Task: estimate the HSE06 hybrid DFT result for AgCuZnSnSe4 [I-4].
Answer: theoretical least direct gap 0.77 eV
As measured, AgCuZnSnSe4 (alloy, I-4) has a band gap of 1.12 eV (film).